Simulation summary

Task: estimate the PBEsol+DMFT result for ZrNbSb (Fmmm, no. 69).
Answer: largest long-lived d-shell local moment in the paramagnetic state 0.058 μB, maximum instantaneous local moment of a d shell 1.697 μB and mass enhancement m*/m 1.052

Q: What does WC give for a lithium dopant on a magnesium site in MgCdZn4O6 (Pm, no. 6) (1 in 4) (remark: doubtful: it includes the strain energy of another functional's geometry)?
A: The substitutional energy is 2.97 eV.

Q: What does HSE06 give for a titanium dopant on a scandium site in YScRhNi (F-43m, no. 216) (1 in 8)?
A: The density of states within about 0.4 eV of the Fermi energy is 0.509 states/eV per atom.

Q: What does PET-OMAD-S (machine-learned potential) give for Sc3AlN4 (Pmmn)?
A: The formation energy from the elements is -1.84 eV atom⁻¹.

Task: estimate the HSE06 result for a (11-20)-oriented Sc4Ir3Ag surface (R-3m, no. 166) (11.4 Å film).
Answer: calculated bandgap energy 0.00 eV

Task: estimate the HSE06 result for As substituting for Se (site 4 of 4) in WMoSe4 (R3m) (1 in 16).
Answer: calculated largest gap near EF 0.889 eV and calculated ε(lowest unoccupied) − ε(highest occupied) 0.000 eV
Experimentally, Mo0.5W0.5Se2 (monolayer, P63/mmc) has an optical gap of 1.57 eV (monolayer, 300 K, photoluminescence).

Task: estimate the HSE06 result for a rhodium dopant on a germanium site in beta-germanium nitride (1 in 18) (remark: doubtful: differences from other cells or methods may come from unequal k-meshes, smearings or other settings).
Answer: largest single-site spin moment (m_max) 0.444 μB

Q: What does r2SCAN give for the (010) surface of SnSeTe (Pnma) (6.0 Å film)?
A: The electron affinity is 4.38 eV.

Task: estimate the PBEsol result for a (101) surface slab of Cu2Al5 (about 8 Å thick, with Pt for the outermost Cu).
Answer: mean nearest-neighbor separation 2.596 Å, vertical height h between the lowest and highest atoms 7.701 Å and nearest-neighbour separation between a substitutional atom and the host film 2.498 Å

Q: What does HSE06 give for the (100) surface of Zr2TiN (Immm) (9.9 Å film) (remark: doubtful: it includes the strain energy of another functional's geometry)?
A: The surface energy per unit area is 2.40 J/m^2.

Q: What does HSE12 give for C54 titanium digermanide (Fddd, no. 70)?
A: The density of states within about 0.2 eV of the Fermi energy is 0.237 states/eV per atom.

Task: estimate the HSEsol result for the (110) surface of SnGe2Se2Te (Cmc21) (17.1 Å film).
Answer: ionization potential 4.71 eV

Q: What does r2SCAN give for Au4In7Bi (P-43m, no. 215)?
A: The a is 6.648 Å.

Q: What does PBEsol give for a neutral missing cobalt atom in Rh9Co2Zn (P4/mmm, no. 123) (48-atom cell)?
A: The density of states within about 0.4 eV of the Fermi energy is 1.302 states/eV per atom, the spin polarization P close to the Fermi level is -3.87 %, the net magnetic moment of the simulation cell (spin only) is 21.14 μB and the largest single-site spin moment (m_max) is 1.944 μB.

Task: estimate the r2SCAN result for a neutral missing aluminum atom (site 4 of 7) in Hf5Al11 (P4mm, no. 99) (32-atom cell).
Answer: average outward breathing displacement of the defect's nearest neighbours -0.016 Å and maximum host-atom displacement 0.067 Å

Task: estimate the HSE06 result for a rhenium dopant on a magnesium site in cubic magnesium peroxide (1 in 8).
Answer: net magnetic moment of the simulation cell (spin only) 1 μB and largest single-site spin moment (m_max) 0.572 μB